{"compound": "MgRh₃Al₂", "space_group": "P4/mmm", "system": "(100)-oriented surface, top layer a half-occupied layer of MgAl₂, then 3 Rh", "method": "r2SCAN", "WF [eV]": 3.67}
{"compound": "Ti6O", "space_group": "P-31m", "system": "(0001) surface, ending in 3 Ti over 3 Ti", "method": "r2SCAN", "WF [eV]": 4.55}
{"compound": "Ru2FeSn", "space_group": "Fm-3m", "system": "(100) surface, ending in half a plane of Ru over FeSn", "method": "r2SCAN", "WF [eV]": 4.18}
{"compound": "La₅Sn₃O", "space_group": "I4/mcm", "system": "(100)-oriented surface, top layer La₂Sn, then LaSnO", "method": "r2SCAN", "WF [eV]": 2.41}
{"compound": "Y₃Mg₃Ir₂Pd", "space_group": "P6̄2m", "system": "(112̄0)-oriented surface, top layer 2 Mg, then Ir₂Pd", "method": "r2SCAN", "WF [eV]": 3.59}
{"compound": "L12 ZrRh₃", "space_group": "Pm3̄m", "system": "(100)-oriented surface, top layer ZrRh, then 2 Rh", "method": "r2SCAN", "WF [eV]": 4.50}
{"compound": "ScZr₅N₄", "space_group": "C2/m", "system": "(201̄)-oriented surface, top layer a half-occupied layer of Zr, then Zr and 2 N", "method": "r2SCAN", "WF [eV]": 3.63}
{"compound": "kagome FeSn", "space_group": "P6/mmm", "system": "(101̄1)-oriented surface, top layer Sn, then FeSn", "method": "r2SCAN", "WF [eV]": 4.46, "expt.": "FeSn (hexagonal kagome (alternating Fe3Sn and Sn2 layers), P6/mmm): work function = 4.1 eV (film, (0001) face, secondary electron cut-off photoemission)"}
{"compound": "Li2Pt", "space_group": "P6/mmm", "system": "(10-11) surface, ending in Li over Pt", "method": "r2SCAN", "WF [eV]": 3.09}
{"compound": "NbFeGe", "space_group": "Amm2", "system": "(120)-oriented surface, top layer a half-occupied layer of Fe, then Nb", "method": "r2SCAN", "WF [eV]": 3.75}
{"compound": "Zr₂Ni₂InSb", "space_group": "I4̄2d", "system": "(001)-oriented surface, top layer a half-occupied layer of Ni, then Zr₂InSb", "method": "r2SCAN", "WF [eV]": 3.80}
{"compound": "Ag₃TaTe₄", "space_group": "P4̄3m", "system": "(111)-oriented surface, top layer Ta, then 4 Te", "method": "r²SCAN+rVV10", "WF [eV]": 4.53}